1. MgGeAs2 [I-42d, #122], at 1.5 GPa: MACE-MPA-0 (machine-learned potential) lowest zone-centre optic mode frequency (negative when imaginary) 56.46 cm-1
2. AlGa3N3Sb [Cm, #8]: r2SCAN crystallographic density Dx 4.961 g cm⁻³, avg. NN distance rNN 1.988 Å, lattice parameter a 12.75 Å, b 3.303 Å, unit-cell parameter c 6.895 Å, lattice parameter β (conventional cell) 112.8 °
3. HgSiSe [Pmn2_1, #31]: HSE06 calculated bandgap energy 0.00 eV
4. zincblende CdTe [F-43m, #216], (111) biaxial strain, ε∥ = +2%, ε⊥ = 0: r2SCAN ΔE vs. the undeformed cell 7.207 meV/atom, mean biaxial stress (tension positive) 1.736 GPa
5. HfSn3S7Se [P3m1]: r2SCAN+rVV10 lowest zone-centre optic mode frequency (negative when imaginary) 16.99 cm-1
6. VS2 [R-3m, #166], (0001) biaxial strain, ε∥ = +1.6%, ε⊥ = 0: rVV10 (remark: without LO-TO splitting) highest-frequency Γ mode without LO–TO splitting 390 cm-1; vs experiment: unstrained VS2 (P-3m1): highest zone-centre phonon = 390 cm⁻¹ (powder, 5 K, far-infrared absorption in a CsI pellet)
7. Cd3PbSe4 [R3m, #160]: DD-r2SCANH calculated direct band gap 2.210 eV
8. ZrTaHf2 [Fm-3m]: PBEsol (remark: without LO-TO splitting) highest-frequency Γ mode without LO–TO splitting 152 cm-1
9. LaTaNbIr2 [F222, #22]: r2SCAN crystallographic density Dx 12.45 g cm⁻³, avg. NN distance rNN 2.756 Å, Ta–neighbour distance averaged over the 4 closest atoms 2.584 Å, Nb–neighbour distance averaged over the 4 closest atoms 2.584 Å
10. Cu2GeSSe2 [Cmc21], -1.2% biaxial strain in the (010) plane: r2SCAN ΔE vs. the undeformed cell 2.465 meV/atom, mean biaxial stress (tension positive) -1.627 GPa
11. Pt3Pd [Cmmm, #65], same cell size and shape as Pt3Cu: r2SCAN-L near-Fermi-level density of states (DOS, window half-width ≈ 0.2 eV) 1.821 states/eV per atom, mean magnitude of the group velocity on the Fermi surface 3.231 10⁵ m/s
12. SrVNiAs2 [I-4m2, #119]: PBEsol (remark: without LO-TO splitting) highest-frequency Γ mode without LO–TO splitting 323 cm-1
13. RbCsGaF5 [Pmmm, #47]: PBEsol+D3 enthalpy of formation -2.86 eV atom⁻¹
14. ZrNi6Al [P4/mmm, #123], +1.5% (110) biaxial strain: PBEsol near-Fermi-level density of states (DOS, window half-width ≈ 0.2 eV) 0.769 states/eV per atom, ΔE vs. the undeformed cell 5.779 meV/atom, mean biaxial stress (tension positive) 5.066 GPa
15. WP4 [C2/c, #15]: PBEsol crystallographic density Dx 6.392 g cm⁻³, avg. NN distance rNN 2.241 Å, lattice parameter a 5.304 Å, b 11.11 Å, unit-cell parameter c 5.802 Å, lattice parameter β (conventional cell) 110.8 °
16. SnHf2SiO8 [Immm]: SevenNet-l3i5 (machine-learned potential) enthalpy of formation -2.75 eV atom⁻¹
17. MgWRh2 [P4/mmm, #123], +4.5% (100) biaxial strain: r2SCAN+SOC near-Fermi-level density of states (DOS, window half-width ≈ 0.2 eV) 0.659 states/eV per atom, mean biaxial stress (tension positive) 12.24 GPa
18. Ti2CAs [P6_3/mmc, #194]: HISS calculated bandgap energy 0.00 eV
19. HfV3P2 [I4mm, #107], -0.75% (110) biaxial strain: PBEsol+DMFT long-time d-shell moment in the paramagnet (maximum over sites) 0.511 μ_B, largest instantaneous d-electron local moment 1.957 μ_B, quasiparticle mass renormalization 1.308
20. GaNbO4 [F-43m, #216], +1.5% axial strain in the [110] direction: WC calculated bandgap energy 5.00 eV
21. Ti2Ru4NiAl3 [P4mm, #99]: PBEsol bulk elastic modulus 213 GPa
22. K3NaMoWO8 [P3m1, #156], -0.5% axial strain in the [11-20] direction: PBEsol lowest zone-centre optic mode frequency (negative when imaginary) -37.07 cm-1
23. ScInN2 [P-4m2, #115], -1.5% axial strain in the [001] direction: rSCAN average volume per atom 15.0 Å3/atom
24. MgCdZn2O4 [P-42m]: r2SCAN+D4 (remark: doubtful) mean high-frequency relative permittivity 4.200, isotropically averaged refractive index n(λ → ∞) 2.049